Within r2SCAN+rVV10, CsRbSnSiTe4 in P2_1/c, No. 14 is found to have a shear modulus of 8 GPa and an E of 21 GPa.
Within r²SCAN, HgZnSiO4 in I-4 is found to have a shear modulus of 24 GPa and an E of 66 GPa.
Within r²SCAN, BaGe2As2 in P4_2mc, No. 105 is found to have a shear modulus of 31 GPa and an E of 77 GPa.
intermetallic Au4Al3 in I4/mmm, No. 139 was studied in r²SCAN, where its shear modulus equals 36 GPa and its E equals 99 GPa.
manganese vanadium chloride (MnV3Cl8) in P-3m1, No. 164 was studied in r2SCAN+U+rVV10, where its shear modulus equals 14 GPa and its E equals 35 GPa.
calcium monocarbide (CaC) in Immm, No. 71 was studied in r²SCAN, where its shear modulus equals 34 GPa and its E equals 87 GPa.
Within r2SCAN+rVV10, indium aluminum antimonide (InAl5Sb6) in Cm, No. 8 is found to have a shear modulus of 28 GPa and an E of 70 GPa.
BaLa2MnN5 in I4/mcm was studied in r²SCAN, where its shear modulus equals 63 GPa and its E equals 161 GPa.
Within r2SCAN+rVV10, irarsite (IrAsS) in P2_13, No. 198 is found to have a shear modulus of 125 GPa and an E of 307 GPa.
tantalum disilicide (TaSi2) in Fddd, No. 70 was studied in r²SCAN, where its shear modulus equals 127 GPa and its E equals 307 GPa. When TaSi2 (P6422) is measured, the shear modulus is 151 GPa (295 K, resonant ultrasound spectroscopy) and the Young's modulus is 359 GPa (295 K, resonant ultrasound spectroscopy).
cesium hexabromotantalate(V) (CsTaBr6) in R-3, No. 148 was studied in r2SCAN+rVV10, where its shear modulus equals 9 GPa and its E equals 21 GPa.
Within r²SCAN, half-Heusler TaCoSb is found to have a shear modulus of 73 GPa and an E of 192 GPa.
Within PBEsol, CuAu-type ZrHg is found to have a shear modulus of 25 GPa and an E of 70 GPa.
intermetallic TiIn3 in I4/mmm, No. 139 was studied in r²SCAN, where its shear modulus equals 47 GPa and its E equals 118 GPa.
Within r2SCAN+rVV10, In3SbSe2 in I4/mmm, No. 139 is found to have a shear modulus of 29 GPa and an E of 75 GPa.
Within r2SCAN+U, MgV3O7 in Cm is found to have a shear modulus of 39 GPa and an E of 103 GPa.
SrLaMn2Sn2 in P4mm was studied in r²SCAN, where its shear modulus equals 32 GPa and its E equals 79 GPa.
cesium copper arsenide (Cs7Cu3As2) in P-3m1, No. 164 was studied in r²SCAN, where its shear modulus equals 1 GPa and its E equals 4 GPa.
chromium aluminum boride (Cr4Al3B4) in Immm, No. 71 was studied in r²SCAN, where its shear modulus equals 173 GPa and its E equals 404 GPa.
iron vanadium oxide (Fe2VO5) in C2/c, No. 15 was studied in r2SCAN+U, where its shear modulus equals 90 GPa and its E equals 235 GPa.
Rb6Ni5O9(O2) in P-1, No. 2 was studied in r2SCAN+U, where its shear modulus equals 9 GPa and its E equals 24 GPa.
Within r²SCAN, calcium thorium selenide (CaThSe2) in R-3m, No. 166 is found to have a shear modulus of 36 GPa and an E of 93 GPa.
ordered TiGe0.5Si1.5 in C2, No. 5 was studied in r²SCAN, where its shear modulus equals 115 GPa and its E equals 271 GPa.
Li2HfTiRhIrGeSi in R3m, No. 160 was studied in r²SCAN, where its shear modulus equals 81 GPa and its E equals 208 GPa.